First-principles data

At the HSE06 level, the (33-1) surface of Cd3O2S [Cc] (ending in Cd over CdO2S, from the bulk band edges) shows an electron affinity of 5.3 eV.

At the r2SCAN level, a dilute Hf dopant in L12 Mn₃Ge (remark: it replaces Mn; with a chemical potential of -0.05 eV for the replaced atom) shows a solution energy E_sol (elemental solute reference) of -0.05 eV.

According to r2SCAN, a random solid solution of SrW₀.₂₅Cr₀.₇₅O₄ [I4₁/a] has a cell volume per atom of 14 Å3/atom.

At the DD-RSH-CAM level, the point defect P_N in N2 O1 Si2 [Cmc2₁] (remark: further charges may be stable) shows a zero-phonon line for electron capture in charge state +1 of 6.27 eV, a relaxation energy E_rel (electron capture, initial charge +1) of 1.12 eV, an average phonon energy ⟨ħω⟩ for electron trapping at a defect of charge +1 of 79 meV, a Huang–Rhys factor (lower bound) for electron capture in the +1 charge state of 14.2, a classical barrier for nonradiative electron capture in the +1 charge state of 5.95 eV and an emission peak energy for radiative electron capture in charge state +1 of 5.16 eV.

According to r2SCAN, Cu4 O3 [I4₁/amd] has a cell volume per atom of 12 Å3/atom. In experiments on it, the volume is 12.09 Å³/atom (diffraction).

According to r²SCAN+rVV10 with HSE06 band edges, N on Se's site in Zn3Te2Se [Cc] (in the growth that favours it most) has a formation energy (charge 0, Fermi level at VBM) of 2.41 eV and a formation energy (charge -1, Fermi level at VBM) of 2.47 eV.

According to r2SCAN, a nearest-neighbor P_Si–N_O pair in O4 Si1 Zr1 [I4₁/amd] (remark: N_O–P_Si(+5) may not be converged; the host may rearrange around N_O–P_Si(+5); the host may rearrange around N_O(+4)) has an E_bind ((N_O-P_Si)⁵⁺ formed from N_O⁴⁺ + P_Si⁺, energy cost of separating the pair) of -1.76 eV.

According to r²SCAN with HSE06 band edges, Cr on Ag's site in Ag2SiO3 [P212121] (site 4a at 0.1 0.13 0.62) (remark: further charges may be stable) has an unpaired-spin count for q = +2 of 3 and an unpaired-spin count for q = +1 of 4.

At the HSE06 level, interstitial H in Na2PbI4 [Cmmm] (remark: further charges may be stable) shows an ε(+/-) − E_v of 1.71 eV and an E_c − ε(+/-) of 1.86 eV.

At the r2SCAN level, a (100)-oriented Nb1 Rh1 Sb1 surface [F-43m] (half a layer of Rh termination above NbSb) shows an outward shift δz of outer Rh atoms with respect to mid-slab of -0.50 Å.

According to r²SCAN with HSE06 band edges, the point defect V_O in Bi3 Lu1 O6 [R-3] (18f site at (0.02, 0.17, 0.87), most favorable growth conditions for the defect) (remark: further charges may be stable) has a defect formation enthalpy with the Fermi energy at midgap of 0.69 eV.

According to r²SCAN+rVV10 with HSE06 band edges, the point defect Cd_Ag in stannite Ag₂CdGeSe₄ (at the defect's most favorable μ limit) (remark: further charges may be stable) has a defect formation enthalpy with the Fermi energy at midgap of 0.04 eV.

According to HSE06, a (011)-oriented cuspidine-type La₄Ga₂O₉ surface (2 O (out of 3 O) termination above O, O, 2 Ga, 2 La, O (out of 3 O) and O, from the bulk band edges) has a VBM depth below vacuum of 7.2 eV.

According to r²SCAN+rVV10 with HSE06 band edges, the point defect Se_Zn in Hg1 Se2 Zn1 [Pna2₁] has an ε(2+/+) − E_v of 0.27 eV, an E_c − ε(2+/+) of 0.80 eV, an ε(+/0) − E_v of 0.35 eV and an E_c − ε(+/0) of 0.72 eV.

At the r²SCAN with HSE06 band edges level, the point defect O_P in Ca1 Cu1 P1 [P6₃/mmc] shows an unpaired-spin count for q = 0 of 1 and an unpaired-spin count for q = -1 of 0.00.

At the r2SCAN level, a (10-12)-oriented Ba1 Sn2 Sr1 Zn2 surface [P-3m1] (Sn termination above Zn) shows a work function Φ of 3.5 eV.

According to r2SCAN, a (111)-oriented Au4 Sb3 Sn1 surface [Pm-3m] (Sb (out of SnSb₃) termination above 3 Au (out of 4 Au) and SnSb₃) has a work function Φ of 4.7 eV.

At the r²SCAN+rVV10 level, H2 O6 P2 Zr1 [P-3m1] shows a layer strain upon isolation from the bulk of -0.3 %, a basal spacing of the crystal of 5.24 Å and a d_min (interlayer, atom to atom) of 2.93 Å.

According to DD-RSH-CAM, the point defect Oᵢ in Ba1 O9 Ti4 [Pmmn] (remark: further charges may be stable) has an ε(0/2-) − E_v of 3.22 eV and an E_c − ε(0/2-) of 2.46 eV.

According to r²SCAN with HSE06 band edges, the point defect Nᵢ in C1 Hf2 N4 [P-3m1] (chemical potentials set by the host's decomposition products) (remark: further charges may be stable) has a defect formation enthalpy with the Fermi energy at midgap of 3.12 eV.

At the r2SCAN level, the (111) surface of Fe5B2 [Cmmm] (ending in B over Fe) shows an E_surf of 2.5 J m⁻².

According to r²SCAN with HSE06 band edges, Si on Ga's site in GaNbO4 [C2/m] (remark: further charges may be stable) has an E_ZPL (hole capture, initial charge 0) of 4.46 eV, a relaxation energy E_rel (hole capture, initial charge 0) of 0.92 eV, an avg. phonon energy (h⁺ capture at q = 0) of 84 meV, a lower limit of the Huang-Rhys parameter for hole capture at q = 0 of 11.0, a classical NMP hole-capture barrier (initial charge state 0) of 3.40 eV and a photoluminescence peak energy for radiative recombination of a valence-band hole with the defect in charge state 0 of 3.54 eV.

At the r²SCAN+rVV10 level, the point defect V_Ti⁰ in S3 Ti1 [P2₁/m] (titanium chemical potential at its upper limit) (remark: ends as S on Ti's site beside a vacancy of S) shows a ΔM_net of 0.0 μ_B.

At the r²SCAN+rVV10 level, Ag2 Br8 Ir1 K1 [P-1] shows a d_min (interlayer, atom to atom) of 3.41 Å.